First-principles data

formula; symmetry; case; method; remark; result; experimental value
orthorhombic AlB₆N₇; Fmm2, #42; -; GFN1-xTB (tight binding); -; calculated band gap 3.31 eV; -
monoclinic GaMnSe₂I; P2/m, #10; on the lattice of MnGaSe2Br; MS2; -; "electronic DOS in a window of about ±0.2 eV centered on the Fermi energy 0.142 states/eV per atom; spin polarization near the Fermi level 21.57 %; highest spin moment of any atom 4.343 μ_B"; -
Au2CuInSn4; Pmn21; -; GGA-PBE; -; electronic DOS in a window of about ±0.4 eV centered on the Fermi energy 0.391 states/eV per atom; -
tetragonal Sn₂SSe; P4/mmm, #123; +1.6% uniaxial strain along [100], other dimensions held; GGA-PBEsol; -; lowest ω_opt(Γ) (< 0 if imaginary) -70.31 1/cm; -
monoclinic Ge₅SiN₈; Pm, #6; +2.25% uniaxial strain along [010]; GGA-PBE; -; uniaxial stress (+ tensile, − compressive) 7.910 GPa; -
PbGe; P63mc; -; rev-vdW-DF2; -; "electronic DOS in a window of about ±0.2 eV centered on the Fermi energy 0.178 states/eV per atom; mean Fermi velocity ⟨v_F⟩ 4.095 10⁵ m/s"; -
trigonal AlAgTi; P3m1, #156; -; GGA-PBEsol; without LO-TO splitting; top zone-centre optical mode 294 1/cm; -
rhombohedral SnFe₂PbO₆; R3, #146; -; PW91; doubtful: it includes the strain energy of another functional's geometry; E_f -1.35 eV/atom; -
Pb2SSe; R-3m; -; GW (G0W0@PBEsol); -; calculated minimum direct band gap 0.617 eV; PbS0.5Se0.5 (alloy, Fm-3m): band gap 0.33 eV (300 K)
WMoSTe3; P3m1; +2% uniaxial strain along [1-100], other dimensions held; rVV10; -; lowest ω_opt(Γ) (< 0 if imaginary) 20.75 1/cm; -
HfNbTi2Si4; Pmmm; +1.6% biaxial strain in the (100) plane; GGA-PBEsol; -; calculated band gap 0.00 eV; -
ScAlTa2O8; P2; -; r²SCAN; -; harmonic average of the effective mass of holes over crystal directions 1.906 m0; -